Computed values

Crystal & Symmetry & Case & experiment & Functional & Remark & Result \\
\hline
tetragonal barium dioxide & - & +2% equibiaxial strain in (110), other strain components zero & - & HSE06@PBE & - & calculated smallest direct gap 3.976 eV \\
Sr2HfTiO6 & Pmm2 & +3% biaxial strain in the (010) plane & - & PET-OMat-S (machine-learned potential) & - & energy relative to the unstrained cell 17.40 meV/atom; mean in-plane stress, positive in tension 6.285 GPa \\
silver metasilicate & Pmmn, #59 & - & Ag2SiO3 (P212121): volume 13.35 Å³/atom (diffraction) & PBEsol & - & volume 12.6 Å³ per atom \\
La$_{5}$Sb$_{3}$ & P6$_{3}$/mcm, #193 & - & - & r2SCAN & doubtful & density of states within about 0.4 eV of the Fermi level 0.976 states/eV per atom \\
Ti$_{2}$NbN$_{3}$ & Immm, #71 & (001)-plane biaxial strain: +2.25% & - & r2SCAN & - & density of states within about 0.2 eV of the Fermi level 0.420 states/eV per atom; energy relative to the unstrained cell 16.90 meV/atom; mean in-plane stress, positive in tension 12.07 GPa \\
copper & Fm$\bar{3}$m, #225 & - & shear modulus 48 GPa (polycrystal, 293 K), Young's modulus 125 GPa (fcc), C11 168.4 GPa (single crystal, 300 K, adiabatic), C12 121 GPa (single crystal, 300 K) & PBE & - & density of states within about 0.2 eV of the Fermi level 0.305 states/eV per atom; mean Fermi velocity 10.89 10⁵ m/s; shear modulus (Hill average) 50.42 GPa; Young's modulus (Hill average) 135.2 GPa; elastic constant C11 175.8 GPa; elastic constant C12 123.8 GPa \\
zircon-type scandium(III) phosphate & - & -1.5% uniaxial strain parallel to [110] & - & PBEsol & - & static permittivity 11.4 \\
Cu3Al & Pmmn & -1% biaxial strain in the (001) plane & - & PBEsol & - & volume 11.9 Å³ per atom \\